* gallium (space group R-3m): BEEF-vdW (remark: doubtful) mean Fermi velocity 11.55 10⁵ m/s
* NiAs-type scandium monotelluride, -2.4% strain along the [11-20] axis, no transverse cell relaxation: DFT-r2SCAN (remark: doubtful) mean Fermi velocity 3.134 10⁵ m/s
* Hf2OsIn (space group P4/mmm), using the Hf2FeIn cell parameters: WC (remark: doubtful) mean Fermi velocity 2.895 10⁵ m/s
* CoNi3 (space group P-6m2), biaxial ε∥ = +1.5%, (0001) plane: DFT-PBEsol mean Fermi velocity 2.342 10⁵ m/s, spin polarisation near the Fermi level -77.25 %, largest spin moment on one atom 1.690 μB, energy relative to the unstrained cell 6.441 meV/atom, mean in-plane stress, positive in tension 6.271 GPa [experiment: unstrained CoNi3 (alloy, Fm-3m): ordered moment = 1.9 μB (for Co, neutron diffuse scattering)]
* MnCd2 (space group P4/mmm), using the MnAl2 cell parameters: DFT (LDA) (remark: doubtful) mean Fermi velocity 3.287 10⁵ m/s
* MgSc2Rh (space group P4/mmm), using the MgSc2Co cell parameters: mBEEF (remark: doubtful) mean Fermi velocity 3.061 10⁵ m/s
* SnZn3 (space group Pm-3m): WC (remark: doubtful) mean Fermi velocity 13.10 10⁵ m/s
* PdCd (space group Pm-3m), on the lattice of PdIn: PBEsol+SOC (remark: doubtful) mean Fermi velocity 7.640 10⁵ m/s
* TiRh (space group P4/mmm): TM mean Fermi velocity 3.461 10⁵ m/s
* LaGe (space group P63/mmc), started as wurtzite: DFT-PBEsol (remark: doubtful) mean Fermi velocity 2.807 10⁵ m/s
* Zr2PbB (space group R-3m), using the Zr2GaB cell parameters: r2SCAN+rVV10 (remark: doubtful) mean Fermi velocity 5.360 10⁵ m/s
* 3R-niobium disulphide, +2% uniaxial deformation along [11-20]: DFT (LDA) mean Fermi velocity 2.521 10⁵ m/s, energy relative to the unstrained cell 3.652 meV/atom, uniaxial stress, positive in tension 3.151 GPa
* Po (space group P3221): DFT (LDA) (remark: doubtful: it relaxed to a cell whose proportions differ from the given one's by over 8%) mean Fermi velocity 9.833 10⁵ m/s
* ReMn2Ga (space group Fm-3m): DFT-PBEsol mean Fermi velocity 2.588 10⁵ m/s, shear modulus (Hill average) 117.8 GPa, Young's modulus (Hill average) 310.3 GPa, elastic constant C11 406.6 GPa, elastic constant C12 220.8 GPa, elastic constant C44 138.1 GPa
* MnTe (space group P4/nmm): DFT (LDA) (remark: not the ground state; doubtful) mean Fermi velocity 2.502 10⁵ m/s
* BaSn2 (space group P6/mmm): SOGGA11 (remark: doubtful) mean Fermi velocity 5.303 10⁵ m/s